Calculated properties

1. calcium tin oxide in R3m, rhombohedral: LDA density 5.327 g/cm³, mean distance to the nearest neighbour 2.062 Å, lattice constant a 5.621 Å, lattice constant c 7.067 Å, shortest distance from Sn to another atom 1.984 Å [measured: CaSnO3 (perovskite type, Pnma): density = 5.572 g/cm³ (X-ray cell volume)]
2. LiBSiO4 in I-4: r2SCAN (remark: doubtful: it includes the strain energy of another functional's geometry) formation energy -2.7 eV per atom
3. CaPbF4 in R-3m, -1% biaxial strain in the (0001) plane: PET-MAD-S 1.6 (machine-learned potential) volume 15 Å³ per atom
4. SbB₃N₄ in Pmm2, orthorhombic: PBE+D3(BJ) density of states within about 0.2 eV of the Fermi level 0.223 states/eV per atom
5. AlV₃O₆ in R3, rhombohedral, +2.4% uniaxial strain along [0001]: PBE computed band gap 0.0 eV
6. Mg2VFe3O8 in C2/m: PBE+U volume 11 Å³ per atom
7. TaNbCo6 in P-6m2: r2SCAN formation energy 0.0 eV per atom
8. InGa₃Al₂As₆ in P3m1, trigonal: TPSS volume 24 Å³ per atom
9. Pt2Si in P63/mmc, at 20 GPa: r2SCAN volume 14 Å³ per atom [measured: Pt2Si (I4/mmm) at ambient pressure: volume = 15.49 Å³/atom (diffraction)]
10. rutile germanium oxide: GW (G₀W₀@LDA) computed band gap 3.1 eV [measured: band gap = 4.68 eV (rutile, 10 K, optical absorption)]
11. Bi₂RuFeO₆ in R3, rhombohedral: WC density of states within about 0.2 eV of the Fermi level 0.621 states/eV per atom, spin polarisation near the Fermi level 43.42 %, largest spin moment on one atom 3.458 μB
12. hexagonal GeSb4Te7 in P-3m1, +1% biaxial strain in the (0001) plane: r2SCAN (remark: doubtful: the gap is so narrow that the bands may be crossed or inverted) computed smallest direct gap 0.141 eV
13. K₂CoI₄ in P2₁/m, monoclinic, +1.6% biaxial strain in the (001) plane: PBEsol computed band gap 0.6 eV
14. Si₇Ge in P4̄3m, cubic, on the lattice of SnSi7: r2SCAN shear modulus (Hill average) 63.47 GPa, Young's modulus (Hill average) 146.8 GPa, elastic constant C11 138.7 GPa, elastic constant C12 37.34 GPa, elastic constant C44 73.80 GPa
15. VW3Ge2Si6 in Cm: PET-MAD-S 1.6 (machine-learned potential) formation energy -0.2 eV per atom
16. AgMg3 in P63/mmc, on the lattice of AgPb3: PBEsol (remark: doubtful) density of states within about 0.2 eV of the Fermi level 0.404 states/eV per atom
17. TaWTiN₃ in P6̄2c, hexagonal: PBEsol formation energy -1.3 eV per atom
18. LuAuSn in F-43m: PBE density 11.10 g/cm³, mean distance to the nearest neighbour 2.878 Å, lattice constant a 6.646 Å, mean distance from the Lu site to its 4 nearest neighbours 2.878 Å [measured: a = 6.565 Å (X-ray diffraction)]
19. Pt3CoAl4 in R3: PBEsol volume 14 Å³ per atom
20. Mg₄SSe₃ in P3m1, trigonal: r2SCAN computed smallest direct gap 3.458 eV
21. MnNiCl4, sheet: HSE06 net magnetic moment 1.2 μB per atom
22. anatase-type zirconium oxide in I4₁/amd, tetragonal, +2% biaxial strain in the (001) plane: SevenNet-0 (machine-learned potential) energy relative to the unstrained cell 8.010 meV/atom, mean in-plane stress, positive in tension 4.262 GPa
23. molybdenum(IV) sulfide, two-dimensional crystal: PBE ionization potential 5.8 eV
24. TlGaPAs in Pmm2: PBEsol volume 25 Å³ per atom